{"compound": "Ti2WIn", "space_group": "P4/mmm", "system": "+3% uniaxial strain along [110]", "method": "PET-OMat-S (machine-learned potential)", "V/N [Å3/atom]": 18}
{"compound": "AgInGa4S4Se4", "space_group": "P-42m, No. 111", "method": "PET-OMat-S (machine-learned potential)", "V/N [Å3/atom]": 25}
{"compound": "CuNCO", "space_group": "Cmcm, No. 63", "method": "HSE06+D3", "V/N [Å3/atom]": 13}
{"compound": "TaNbCu3Al3", "space_group": "P4mm, No. 99", "method": "mBEEF", "V/N [Å3/atom]": 14}
{"compound": "KTe", "space_group": "P63/mmc, No. 194", "method": "Hartree-Fock", "V/N [Å3/atom]": 49, "measured": "volume 42.70 Å³/atom (diffraction)"}
{"compound": "Ti3Pt3Sn2Si", "space_group": "P3m1, No. 156", "method": "SCAN+rVV10", "V/N [Å3/atom]": 18}
{"compound": "TiMg", "space_group": "P4/nmm, No. 129", "method": "EAM (force field)", "V/N [Å3/atom]": 20}
{"compound": "PtNi2Si4", "space_group": "R-3m, No. 166", "system": "at 9 GPa", "method": "DFT-HSE06", "V/N [Å3/atom]": 13}
{"compound": "AlSeH", "space_group": "P1", "method": "rVV10", "V/N [Å3/atom]": 22}
{"compound": "GdScO2", "space_group": "R-3m, No. 166", "method": "r2SCAN50", "V/N [Å3/atom]": 17}
{"compound": "ordered Mg0.5Zn0.5O", "space_group": "P3m1, No. 156", "system": "biaxial ε∥ = +2%, (0001) plane", "method": "DFT-r2SCAN", "V/N [Å3/atom]": 12}
{"compound": "RbKAgNbO4", "space_group": "I-4, No. 82", "method": "MACE-MPA-0 (machine-learned potential)", "V/N [Å3/atom]": 21}
{"compound": "NbMoSe3Te", "space_group": "P3m1, No. 156", "method": "r2SCAN+rVV10", "V/N [Å3/atom]": 23}
{"compound": "La3ScS", "space_group": "Pm-3m", "method": "DFT-r2SCAN", "V/N [Å3/atom]": 35}
{"compound": "Al3P2Sb", "space_group": "I-4m2, No. 119", "system": "biaxial ε∥ = +2%, (001) plane", "method": "SOGGA", "V/N [Å3/atom]": 23}
{"compound": "LuCuO2", "space_group": "R-3m, No. 166", "method": "DFT-PBEsol", "V/N [Å3/atom]": 14}
{"compound": "Cd5SeTe4", "space_group": "R3m", "method": "DFT-r2SCAN", "V/N [Å3/atom]": 34}
{"compound": "MgIn2SeS3", "space_group": "P1, No. 1", "system": "uniaxial strain ε = +3.6% along [100]", "method": "DFT-r2SCAN", "V/N [Å3/atom]": 27}
{"compound": "ordered Mg1.5Zn0.5Ag", "space_group": "P4/mmm, No. 123", "method": "DFT-HSE06", "V/N [Å3/atom]": 18}
{"compound": "Y2Ni2Te", "space_group": "P-6m2", "system": "+2% biaxial strain in the (0001) plane", "method": "SevenNet-0 (machine-learned potential)", "V/N [Å3/atom]": 23}
{"compound": "wurtzite ZnTe", "system": "biaxial ε∥ = +2.4%, (10-10) plane", "method": "DFT-PBEsol", "V/N [Å3/atom]": 29, "measured": "unstrained ZnTe (P63mc): volume 27.59 Å³/atom (diffraction)"}
{"compound": "MgCd2S3", "space_group": "P3m1, No. 156", "system": "biaxial ε∥ = +3.6%, (0001) plane", "method": "DFT-PBEsol", "V/N [Å3/atom]": 25}
{"compound": "CNH6F", "space_group": "R3m, No. 160", "system": "biaxial ε∥ = +0.5%, (0001) plane", "method": "PBEsol+D3(BJ)", "V/N [Å3/atom]": 8}
{"compound": "CdScAsS", "space_group": "R3m", "method": "mBEEF", "V/N [Å3/atom]": 27}
{"compound": "A15 Ta3Au", "system": "biaxial ε∥ = -0.5%, (001) plane", "method": "DFT-HSE06", "V/N [Å3/atom]": 18, "measured": "unstrained Ta3Au (Pm-3n): volume 17.78 Å³/atom (diffraction)"}
{"compound": "AgPbBr3", "space_group": "Pm, No. 6", "system": "biaxial ε∥ = -1.2%, (001) plane", "method": "DFT-r2SCAN", "remark": "doubtful: two programs disagree under PBEsol", "V/N [Å3/atom]": 37}
{"compound": "LaYGaSi", "space_group": "F-43m, No. 216", "method": "HSE12", "V/N [Å3/atom]": 24}
{"compound": "GaAl2BAs4", "space_group": "R3m, No. 160", "method": "GFN1-xTB (tight binding)", "V/N [Å3/atom]": 20}
{"compound": "Sb2CrO2Se3", "space_group": "I4/mmm, No. 139", "method": "DFT-r2SCAN", "V/N [Å3/atom]": 18}
{"compound": "ordered In0.5Ga0.5As0.25Sb0.75", "space_group": "Pmm2, No. 25", "system": "biaxial ε∥ = +1%, (100) plane", "method": "SG4", "V/N [Å3/atom]": 30}
{"compound": "CsAgCdO2", "space_group": "C2/m, No. 12", "method": "MACE-MPA-0 (machine-learned potential)", "V/N [Å3/atom]": 22}
{"compound": "Nd2AuZnSi2", "space_group": "P-6m2", "method": "DFT-r2SCAN", "V/N [Å3/atom]": 23}